| Crystal | Space group | System | Functional | Remark | Result | lab value |
|---|---|---|---|---|---|---|
| orthorhombic Ga₂AsP | No. 26 | 1 + 1 superlattice | r²SCAN-L | - | direction-averaged hole mass mh (harmonic mean) 0.209 mₑ | - |
| cubic LaAlO₃ | - | - | DSH | - | median optical transition energy E_med 11.58 eV | - |
| La2Rh2Pd2BiSbAs2 | P4mm | 1 + 1 superlattice | mTASK | - | density of states within about 0.4 eV of the Fermi energy 0.366 states/eV per atom | - |
| BaSrNi2S6 | P-3m1 | 2 + 2 superlattice | DFT-PBEsol | - | formation energy per atom -0.96 eV atom⁻¹ | - |
| orthorhombic NbVCrAl intermetallic | No. 40 | - | DFT (r2SCAN) | - | volume per atom 14.4 Å³/atom | - |
| hexagonal CoPd₃ intermetallic | No. 194 | - | optPBE-vdW | doubtful: it includes the strain energy of another functional's geometry | formation energy per atom 0.08 eV atom⁻¹ | - |
| wurtzite GaP | P63mc | - | HSE03 | - | volume per atom 20.5 Å³/atom | GaP (F-43m): volume 20.24 Å³/atom (diffraction) |
| CaMgSbI | - | sheet, two layers, turned 180°, I over Ca | HSE06+D3 | - | calculated Eg (direct) 2.717 eV; bilayer E_bind per unit area 0.125 J/m² | - |
| cubic IrSn₂ intermetallic | No. 225 | - | DFT (r2SCAN) | - | density of states within about 0.4 eV of the Fermi energy 0.407 states/eV per atom | - |
| ZrNb2Mn | P4/mmm | - | BEEF-vdW | - | formation energy per atom 0.02 eV atom⁻¹ | - |
| cubic Zr₆Al₂BC | No. 225 | 1 + 1 superlattice | TPSS | - | calculated band gap 0.00 eV | - |
| RuC2 | Pmmn | - | DFT (r2SCAN) | - | volume per atom 9.5 Å³/atom | - |
| BaSi2 | P6/mmm | - | optPBE-vdW | - | volume per atom 25.8 Å³/atom | volume 26.87 Å³/atom (diffraction) |
| orthorhombic Ba₂Ga₆SiGe | No. 39 | 2 + 2 superlattice | DFT (r2SCAN) | - | mass per unit volume 5.918 g/cm^3; mean nearest-neighbour distance 2.766 Å; cell length a 13.18 Å; b-axis length 6.606 Å; lattice constant c 10.23 Å; average distance from Si to its 5 nearest neighbors 2.616 Å | - |
| hexagonal hafnium silver mercury nitride (Hf₄AgHgN₂) | No. 187 | 1 + 1 superlattice | OFR2 | - | volume per atom 16.0 Å³/atom | - |
| trigonal strontium magnesium palladium silicide (SrMgPd₂Si₂) | No. 164 | - | PBEsol+DMFT | - | maximum dynamically screened moment of a d shell in the paramagnetic state 0.012 Bohr magnetons; largest instantaneous d-shell magnetic moment 0.671 Bohr magnetons; effective mass enhancement 1.005 | - |
| rhombohedral niobium molybdenum sulfide (NbMoS₄) | No. 160 | 2 + 2 superlattice | r²SCAN+rVV10 | - | density of states within about 0.4 eV of the Fermi energy 0.358 states/eV per atom | - |
| monoclinic zirconium titanium gallium carbide (ZrTiGaC) | No. 6 | 1 + 1 superlattice | PBEsol+DMFT | - | maximum dynamically screened moment of a d shell in the paramagnetic state 0.075 Bohr magnetons; largest instantaneous d-shell magnetic moment 1.546 Bohr magnetons; effective mass enhancement 1.052 | - |
| NaLiSc2S4 | P3m1 | 3 + 3 superlattice | DFT-PBEsol | - | strong-absorption onset (α = 10 μm⁻¹) 2.405 eV; reflectance R at λ = 589 nm 29.52 %; n(589 nm) 3.380; k (589 nm) 0.014; n(193 nm) 1.703; k (193 nm) 1.718 | - |
| CaIrPtGe2 | P4/nmm | - | DFT (r2SCAN) | - | volume per atom 18.3 Å³/atom | - |
| tetragonal iron rubidium potassium selenide (Fe₄RbKSe₄) | No. 129 | 2 + 2 superlattice | SOGGA | - | density of states within about 0.4 eV of the Fermi energy 0.639 states/eV per atom; spin polarisation in the vicinity of the Fermi level 15.92 %; largest single-site spin moment (m_max) 2.737 Bohr magnetons | - |
| VMoNi4 | Pmmm | 1 + 1 superlattice | DFT-PBEsol | - | volume per atom 11.5 Å³/atom | - |
| Si2SnGe | P-4m2 | 1 + 1 superlattice | DFT (r2SCAN) | - | polycrystalline shear modulus in the Voigt-Reuss-Hill approximation 50.94 GPa; polycrystalline Young's modulus (Hill) 123.8 GPa; Poisson's ratio from the Hill-averaged bulk and shear moduli 0.215; HV (empirical estimate) 7.692 GPa; polycrystalline longitudinal elastic wave velocity vl 5.747 km s⁻¹; S-wave velocity of the polycrystalline material 3.461 km s⁻¹ | - |
| trigonal Pt₂Al₃ intermetallic | No. 164 | - | DFT (r2SCAN) | - | mass per unit volume 9.815 g/cm^3; mean nearest-neighbour distance 2.514 Å; cell length a 4.209 Å; lattice constant c 5.195 Å; average distance from Pt to its 11 nearest neighbors 2.702 Å | a = 4.208, c = 5.172 Å (Ni2Al3 type); Pt2Al3 (phase not stated): density 9.862 g/cm³ (phase stable below 1794 K, X-ray) |